{"formula": "WAl5", "sg": "R32", "xc": "AM05", "density of states within about 0.2 eV of the Fermi energy [states/eV per atom]": 0.264}
{"formula": "ScAg2Al3", "sg": "P6/mmm", "xc": "HSE03", "density of states within about 0.2 eV of the Fermi energy [states/eV per atom]": 0.266}
{"formula": "Sn4HgSeTe4", "sg": "I4mm", "xc": "DFT-PBEsol", "density of states within about 0.2 eV of the Fermi energy [states/eV per atom]": 0.307}
{"formula": "SnCdCu2Se2Te2", "sg": "Fmm2", "xc": "rSCAN", "density of states within about 0.2 eV of the Fermi energy [states/eV per atom]": 0.041}
{"formula": "GaZn2La3", "sg": "P4/mmm", "xc": "optB88-vdW", "density of states within about 0.2 eV of the Fermi energy [states/eV per atom]": 1.114}
{"formula": "ZnCoMn2", "sg": "P4mm", "case": "-0.75% (100) biaxial strain", "xc": "rev-vdW-DF2", "density of states within about 0.2 eV of the Fermi energy [states/eV per atom]": 1.022, "avg. Fermi velocity vF [10⁵ m/s]": 1.647, "near-EF spin polarization [%]": 16.69, "maximum local spin moment [μ_B]": 3.210}
{"formula": "Cu4Ti3", "sg": "I4/mmm", "case": "+2% equibiaxial strain in (001), other strain components zero", "measured": "unstrained Cu4Ti3 (I4/mmm): ordered moment = 0.17 μB (single crystal, for Ti, 5 K, single-crystal neutron diffraction)", "xc": "hybrid DFT (HSE06)", "density of states within about 0.2 eV of the Fermi energy [states/eV per atom]": 0.318, "near-EF spin polarization [%]": -4.55, "maximum local spin moment [μ_B]": 0.584, "ΔE vs. the undeformed cell [meV per atom]": 10.58, "average of the two in-plane principal stresses (tension taken as positive) [GPa]": 5.717}
{"formula": "TiCdGa2", "sg": "P4/mmm", "xc": "DFT-PBEsol", "density of states within about 0.2 eV of the Fermi energy [states/eV per atom]": 0.366, "avg. Fermi velocity vF [10⁵ m/s]": 5.756, "Voigt–Reuss–Hill shear modulus [GPa]": 54.83, "Hill-averaged Young's modulus [GPa]": 140.1, "C11 [GPa]": 173.8, "C12 [GPa]": 73.82}
{"formula": "CdAuNi2", "sg": "P4/mmm", "case": "uniaxially strained by -1% along [100]", "xc": "DFT (r2SCAN)", "density of states within about 0.2 eV of the Fermi energy [states/eV per atom]": 1.030, "avg. Fermi velocity vF [10⁵ m/s]": 2.816, "ΔE vs. the undeformed cell [meV per atom]": 0.472, "uniaxial tensile stress (negative in compression) [GPa]": -0.735}
{"formula": "BiSnAu", "sg": "F-43m", "xc": "SCAN", "remark": "doubtful", "density of states within about 0.2 eV of the Fermi energy [states/eV per atom]": 0.355}
{"formula": "FeMgF6", "sg": "R-3", "case": "+0.8% (0001) biaxial strain", "xc": "r2SCAN+rVV10", "density of states within about 0.2 eV of the Fermi energy [states/eV per atom]": 0.631, "near-EF spin polarization [%]": 100, "maximum local spin moment [μ_B]": 3.388, "ΔE vs. the undeformed cell [meV per atom]": 0.116, "average of the two in-plane principal stresses (tension taken as positive) [GPa]": 0.311}
{"formula": "Ag4PdNi", "sg": "Pmmm", "xc": "PBEsol+SOC", "density of states within about 0.2 eV of the Fermi energy [states/eV per atom]": 0.518}
{"formula": "Zn2SrP", "sg": "I-4m2", "case": "in the unit cell of SrAu2P", "xc": "DFT (r2SCAN)", "density of states within about 0.2 eV of the Fermi energy [states/eV per atom]": 0.349, "avg. Fermi velocity vF [10⁵ m/s]": 5.778, "free-carrier plasma energy averaged over all directions [eV]": 3.829, "in-plane Drude plasma frequency [eV]": 4.141, "intraband plasma frequency ωp (E ∥ c) [eV]": 3.113, "bulk resistivity × MFP, directional mean [10⁻¹⁶ Ω m²]": 21.08}
{"formula": "full-Heusler Co2FeGe", "case": "uniaxially strained by +2.4% along [110]", "xc": "hybrid DFT (HSE06)", "density of states within about 0.2 eV of the Fermi energy [states/eV per atom]": 0.119, "near-EF spin polarization [%]": 99.19, "maximum local spin moment [μ_B]": 3.315, "ΔE vs. the undeformed cell [meV per atom]": 5.386, "uniaxial tensile stress (negative in compression) [GPa]": 6.200}
{"formula": "GeSb2Se2Te2", "sg": "R-3m", "xc": "DFT (LDA)", "density of states within about 0.2 eV of the Fermi energy [states/eV per atom]": 0.120, "Voigt–Reuss–Hill shear modulus [GPa]": 34.81, "Hill-averaged Young's modulus [GPa]": 87.24, "C11 [GPa]": 102.4, "C12 [GPa]": 24.13, "C13 [GPa]": 47.91}
{"formula": "TiTa2Sb", "sg": "P42/mmc", "case": "on the lattice of TiV2Sb", "xc": "optB88-vdW", "density of states within about 0.2 eV of the Fermi energy [states/eV per atom]": 0.983}
{"formula": "VB3", "sg": "R-3m", "case": "in the unit cell of WB3", "xc": "DFT-PBEsol", "density of states within about 0.2 eV of the Fermi energy [states/eV per atom]": 0.492}
{"formula": "Al2GaLa2Ge", "sg": "P-6m2", "case": "+1% (0001) biaxial strain", "xc": "rev-vdW-DF2", "density of states within about 0.2 eV of the Fermi energy [states/eV per atom]": 0.419, "ΔE vs. the undeformed cell [meV per atom]": 2.330, "average of the two in-plane principal stresses (tension taken as positive) [GPa]": 1.511}
{"formula": "Al3IrRu4Ti2", "sg": "P4mm", "xc": "DFT (LDA)", "density of states within about 0.2 eV of the Fermi energy [states/eV per atom]": 0.479}
{"formula": "Zr3Ti3Sn2P", "sg": "P-62m", "case": "on the lattice of Zr3Ti3Ge2P", "xc": "DFT (r2SCAN)", "density of states within about 0.2 eV of the Fermi energy [states/eV per atom]": 0.309}
{"formula": "MgHfZn", "sg": "P4/nmm", "xc": "SOGGA11", "density of states within about 0.2 eV of the Fermi energy [states/eV per atom]": 0.554}
{"formula": "GaAs", "sg": "P63/mmc", "xc": "DFT-PBEsol", "density of states within about 0.2 eV of the Fermi energy [states/eV per atom]": 0.420, "avg. Fermi velocity vF [10⁵ m/s]": 8.552, "energy difference ΔE with respect to the zincblende phase [meV per atom]": 296.7}
{"formula": "B2 RuV", "case": "+3% equibiaxial strain in (110), other strain components zero", "xc": "TM", "density of states within about 0.2 eV of the Fermi energy [states/eV per atom]": 1.804, "avg. Fermi velocity vF [10⁵ m/s]": 2.694, "ΔE vs. the undeformed cell [meV per atom]": 43.75, "average of the two in-plane principal stresses (tension taken as positive) [GPa]": 15.39}
{"formula": "Al5Zn", "sg": "P-1", "xc": "DFT-PBEsol", "remark": "doubtful: the cells may differ in a second way, such as a distortion that only some of them made, so their differences needn't come from the stated change", "density of states within about 0.2 eV of the Fermi energy [states/eV per atom]": 0.365, "free-carrier plasma energy averaged over all directions [eV]": 10.73, "bulk resistivity × MFP, directional mean [10⁻¹⁶ Ω m²]": 6.207}